trigonal InSnTe3 in P-31m by HSE06+D3(BJ) → lowest zone-centre optic mode frequency (negative when imaginary) 28.54 cm-1
NbPtMo2Se8 in Pmm2 by rVV10 → average DOS within approximately ±0.4 eV of the Fermi level 0.590 states/eV per atom, G_Hill 23.60 GPa, Hill-averaged Young's modulus 60.48 GPa, Poisson's ratio (Voigt–Reuss–Hill average) 0.281
monoclinic barium yttrium tantalate in C2/m by mBJ → calculated direct band gap 4.762 eV; vs measured: Ba2YTaO6 (Fm-3m): band gap 4.6 eV (powder, diffuse reflectance)
In3Al2SbAs4 in R3m by DFT (LDA) → volume per atom 26.4 A^3/atom